{"formula": "diamond (carbon)", "xc": "r²SCAN+D3(BJ)", "theoretical largest spacing between adjacent energy levels near the Fermi level [eV]": 4.327, "theoretical gap between the highest occupied and lowest unoccupied levels [eV]": 4.327, "experiment": "band gap = 5.5 eV (diamond)"}